monoclinic BaCaHf2O6 [Pm, monoclinic] by LDA → theoretical E_gap 3.4 eV
trigonal Sc2GaN3 [P-3m1, trigonal] by PBE → theoretical E_gap 0.8 eV
tetragonal Rb4FeSbCl12 [P4/mmm, tetragonal], (001) in-plane biaxial strain of -3%, no out-of-plane cell relaxation by LDA → theoretical E_gap 0.0 eV
ZnMnS2 [Cm] by AM05 → theoretical E_gap 1.2 eV
CsBr [Pm-3m], on the lattice of TlBr by optB86b-vdW → theoretical E_gap 4.4 eV [expt.: unstrained CsBr (CsCl type, Pm-3m): band gap = 7.3 eV (mostly low-temperature values)]
Hf3Si3N8 [Imm2] by PBE → theoretical E_gap 1.3 eV
rhombohedral B2NP [R3m, rhombohedral], +0.8% biaxial strain parallel to (11-20) by GFN1-xTB (tight binding) → theoretical E_gap 1.1 eV
trigonal LiCu2 [P-3m1, trigonal], constrained to the LiAg2 lattice by WC → theoretical E_gap 0.0 eV
tetragonal MgSr2TeO6 [P4/mmm, tetragonal], at 4 gigapascals by HSE03 → theoretical E_gap 0.2 eV
rhombohedral MgZnO2 [R3m, rhombohedral] by PBE → theoretical E_gap 1.7 eV [expt.: MgZnO2 (alloy, P63mc): band gap = 4.5 eV (film)]
Hf3TiN2 [Cc] by LDA → theoretical E_gap 0.0 eV
trigonal CdHgZn2S4 [P3m1, trigonal], (0001) in-plane biaxial strain of +3%, no out-of-plane cell relaxation by HSE06@PBE → theoretical E_gap 1.6 eV
CdSnSi2O7 [C2] by GW (G₀W₀@PBEsol) → theoretical E_gap 4.7 eV
rhombohedral Mg2AsCl [R3m, rhombohedral], constrained to the Mg2PCl lattice by HSE06 → theoretical E_gap 0.6 eV
trigonal CdZn3O4 [P3m1, trigonal], -0.75% biaxial strain parallel to (0001) by PBEsol (remark: doubtful: the gap is so narrow that the bands may be crossed or inverted) → theoretical E_gap 0.1 eV [expt.: CdZn3O4 (alloy, P63mc): band gap = 2.46 eV (film, near-band-edge luminescence)]
AlBN2 [P3m1], +3% biaxial strain in the (0001) plane by GW (G₀W₀@LDA) → theoretical E_gap 6.0 eV
hexagonal WMoSe4 [P-6m2, hexagonal], +3% biaxial strain parallel to (0001) by LDA → theoretical E_gap 0.6 eV [expt.: Mo0.5W0.5Se2 (monolayer, P63/mmc): optical gap = 1.57 eV (monolayer, 300 K, photoluminescence)]
monoclinic InGaAl2N4 [Pm, monoclinic], +1.2% biaxial strain parallel to (010) by HSE06@PBE → theoretical E_gap 2.7 eV
low cristobalite (silicon(IV) oxide), +1.2% biaxial strain parallel to (001) by PBE → theoretical E_gap 5.4 eV [expt.: unstrained SiO2 (quartz, P3121): band gap = 9.0 eV (approximate)]
orthorhombic Pt3Ni2Ge2Si3 [Cmmm, orthorhombic] by LDA → theoretical E_gap 0.0 eV
orthorhombic InGaAlP3 [Imm2, orthorhombic] by PW91 → theoretical E_gap 1.6 eV
trigonal GeBi3SbTe7 [P3m1, trigonal] by r²SCAN+rVV10 → theoretical E_gap 0.5 eV
trigonal SiH [P-3m1, trigonal], -3% biaxial strain parallel to (0001) by LDA → theoretical E_gap 1.7 eV
6H-SiC [P63mc] by PBE → theoretical E_gap 2.0 eV [expt.: band gap = 3.03 eV (6H, 300 K)]
hexagonal Ge2Bi2Te5 by HSE06@PBE → theoretical E_gap 1.0 eV
tetragonal TiTaW2Mo4 [P4/mmm, tetragonal], (001) in-plane biaxial strain of +2.25%, no out-of-plane cell relaxation by LDA → theoretical E_gap 0.0 eV
rhombohedral Mg2LaPd9 [R-3m, rhombohedral], constrained to the Mg2LaNi9 lattice by PBEsol → theoretical E_gap 0.0 eV
hexagonal Sn3Ge3N8 [P-6, hexagonal] by HSE06@PBE → theoretical E_gap 2.0 eV
trigonal YScGaN3 [P3m1, trigonal] by GW (G₀W₀@PBE) → theoretical E_gap 1.5 eV
Li2ZrTeO6 [R3] by GW (G₀W₀@PBEsol) → theoretical E_gap 4.9 eV [expt.: band gap = 4.08 eV]
Ga8Te3Se3S2 [Pm], +4.5% shear strain between [100] and [010] by PBE+D3 → theoretical E_gap 0.6 eV
K3TaNb2O9 [Cm] by HSE06@PBE → theoretical E_gap 3.9 eV